Formula & Symmetry & System & experiment & Method & Remark & Result \\
\hline
TaS$_{2}$ (tantalum sulfide) & - & 2D form, parallel bilayer, S-on-Ta stacking & - & PBE+D3(BJ) & - & work function 5.93 eV \\
Sn2Ge2SSeTe2 & Pm & 2 + 2 superlattice & - & rev-vdW-DF2 & - & mean distance from Ge to its 3 nearest neighbours 2.688 Å; mean distance from Sn to its 3 nearest neighbours 2.859 Å \\
C38-type MnAlGe & - & - & net moment 0.567 μB/atom (extrapolated to 0 K, by magnetisation measurements, on a single crystal) & BLYP & - & net moment 0.59 μB per atom \\
PdPtSi$_{2}$ (palladium platinum silicide) & P2$_{1}$/m & superlattice, 3/3 stacking & - & PBEsol & doubtful: differences from other cells or methods may come from unequal k-meshes, smearings or other settings & density of states within about 0.4 eV of the Fermi level 0.254 states/eV per atom \\
H2CaCdO2Cl2 & P3m1 & 3 + 3 superlattice & - & r2SCAN & - & volume 15.5 Å³ per atom \\
Ca-La-Pb-Sn compound CaLaPbSn$_{5}$ & Pmm2 & superlattice, 3/3 stacking & - & PBEsol & - & density 7.625 g/cm³; mean distance to the nearest neighbour 3.324 Å; lattice constant a 4.739 Å; lattice constant b 4.748 Å; lattice constant c 28.45 Å; mean distance from Ca to its 12 nearest neighbours 3.341 Å \\
CsSnICl$_{2}$ & P4/mmm & - & - & PBE & - & elastic constant C33 40.79 GPa; elastic constant C44 4.07 GPa; highest zone-centre vibration of the computed cell 71.30 cm⁻¹ \\
ZrTiGe$_{2}$ (zirconium titanium germanide) & Pmn2$_{1}$ & - & - & PW91 & - & volume 17.8 Å³ per atom \\
MoSe$_{2}$ (molybdenum selenide) & - & 2D form, bilayer, 180° twist, Se above a hollow site & - & PBE+D3(BJ) & - & lattice constant a 3.284 Å; mean distance to the nearest neighbour 2.529 Å; height between the outermost atoms 9.788 Å; spacing of the two layers' centres 6.437 Å \\
Zr$_{2}$CN & P-6m2 & - & - & PET-MAD-S 1.6 (machine-learned potential) & - & volume 12.6 Å³ per atom \\
BaPd$_{2}$As$_{2}$ (barium palladium arsenide) & C2/m & - & - & revPBE & doubtful: it includes the strain energy of another functional's geometry & energy of formation -0.69 eV per atom \\
InTe & - & sheet, two layers, turned 180°, Te over Te & - & PBE+D3(BJ) & - & binding energy of the two layers 0.174 J/m² \\
AgCuAl & I4mm & - & - & AM05 & - & density of states within about 0.4 eV of the Fermi level 0.238 states/eV per atom \\
InGaS2 & Pmn21 & - & - & GW (G0W0@PBE) & - & calculated band gap 2.00 eV \\
TaNbO$_{4}$F$_{2}$ & Pmma & superlattice, 2/2 stacking & - & PBE & - & energy of formation -2.86 eV per atom \\
NaTaO$_{3}$ (sodium tantalum oxide) & Amm2 & - & NaTaO3 (orthorhombic perovskite, Pnma): formation enthalpy -2.856 eV/atom (powder, 298 K, oxide melt solution calorimetry with thermochemical cycle) & r2SCAN & - & energy of formation -2.91 eV per atom \\
W-Ti-Ru-Ir compound W$_{2}$TiRuIr$_{4}$ & Pmm2 & superlattice, 1/1 stacking & - & PET-MAD-S 1.6 (machine-learned potential) & - & bulk modulus 258 GPa \\
HfTe$_{2}$ (hafnium telluride) & - & 2D form, bilayer, 180° twist, Te on top of Hf & - & LDA & - & work function 5.02 eV \\
Sn$_{2}$SSe & P3m1 & - & - & PBEsol & - & energy of formation -0.39 eV per atom \\
WS$_{2}$ (tungsten sulfide) & - & 2D form, bilayer, 180° twist, S on top of W & - & PW91 & - & calculated smallest direct gap 1.885 eV \\
SrCo$_{2}$As$_{2}$ (strontium cobalt arsenide) & I4/mmm & - & - & MACE-MPA-0 (machine-learned potential) & - & energy of formation -0.62 eV per atom \\
Bi$_{2}$Te$_{3}$ (bismuth telluride) & - & 2D form, double layer, interlayer rotation 180°, Te over a subsurface Te site & - & MACE-MPA-0+D3(BJ) (machine-learned potential) & - & binding energy of the two layers 0.464 J/m² \\
C & - & 2D form, parallel bilayer, C-on-C stacking & - & r²SCAN+rVV10 & - & binding energy of the two layers 0.257 J/m² \\
Fe-Pd-Pt-Ni compound Fe$_{2}$PdPtNi$_{4}$ & Pmm2 & superlattice, 1/1 stacking & - & AM05 & - & density of states within about 0.4 eV of the Fermi level 0.931 states/eV per atom; spin polarisation near the Fermi level -56.86 %; largest spin moment on one atom 2.958 μB \\
Co-Ni-Cu compound CoNiCu & Imm2 & - & - & PET-OMat-S (machine-learned potential) & - & energy of formation 0.09 eV per atom \\
K4Ag2AsP & Amm2 & 1 + 1 superlattice & - & PET-OMAD-S (machine-learned potential) & - & bulk modulus 22 GPa \\
MoTe$_{2}$ (molybdenum telluride) & - & 2D form, parallel bilayer, Te-on-Te stacking & - & HSE06@PBE & - & calculated smallest direct gap 1.611 eV \\
Sc$_{2}$TaNbAuAg & Cm & superlattice, 2/2 stacking & - & r2SCAN & - & density of states within about 0.4 eV of the Fermi level 0.672 states/eV per atom \\
CsAuO (cesium gold oxide) & Cmcm & - & CsAuO (I4/mmm): volume 26.54 Å³/atom (diffraction) & r2SCAN & - & volume 30.8 Å³ per atom \\
Ti4CoNiCu2 & P21/m & 2 + 2 superlattice & - & EAM (force field) & - & bulk modulus 115 GPa \\
CsK$_{3}$Hg$_{4}$Sb$_{4}$ (cesium potassium mercury antimonide) & P2/m & - & - & PBE & - & lattice constant a 8.512 Å; lattice constant b 4.913 Å; lattice constant c 10.90 Å; density 5.606 g/cm³; mean distance to the nearest neighbour 3.177 Å; β of the conventional cell 90.23 ° \\
WMoSeSTe$_{2}$ & P3m1 & superlattice, 1/1 stacking & - & GW (G0W0@PBE) & doubtful & calculated band gap 0.80 eV \\